Calculated properties

When Br (Cmce) is calculated with PBEsol+D3, the theoretical band gap is 1.16 eV. When MoWS$_{2}$Se$_{2}$ (R3m) is calculated with PBEsol+DMFT, the theoretical band gap is 0.77 eV. Experiment gives MoWS2Se2 (alloy, P63/mmc) an optical gap of 1.74 eV (nanostructure, UV-Vis absorbance). When PdS2Br6 (P-1) (at 4 GPa) is calculated with B1WC, the theoretical band gap is 1.72 eV. We ran GGA-PBEsol on MgHg$_{2}$STe$_{2}$ (I-4m2) (+0.5% biaxial strain in the (110) plane) and found that its theoretical band gap is 0.15 eV. When C8H14O6Se2 (P-1) (on the lattice of C8H14O6S2) is calculated with HSE06+D3, the theoretical band gap is 5.88 eV. When In3GaAs2Sb2 (Fmm2) (+1.5% biaxial strain in the (001) plane, other dimensions held) is calculated with mBJ, the theoretical band gap is 0.21 eV. When In$_{4}$BAs$_{3}$Sb$_{2}$ (R3m) (+0.5% biaxial strain in the (11-20) plane) is calculated with GGA-PBEsol, the theoretical band gap is 0.00 eV. We ran r²SCAN on Ta$_{2}$SrO$_{6}$ (P4/mmm) (-1% biaxial strain in the (001) plane) and found that its theoretical band gap is 2.63 eV. Measurements on unstrained Ta2SrO6 (orthorhombic, Pnma) find a band gap of 4.4 eV.